How well do first-principles methods describe Ba3Fe3NbSi2O14 (P321)?

### Curie-Weiss temperature
| source | value | notes |
|---|---|---|
| r2SCAN+U | -128 K | calculated |
| lab | -175 K | langasite, approximate |
| lab | -173 K | from the magnetic susceptibility |
| lab | -180 K | - |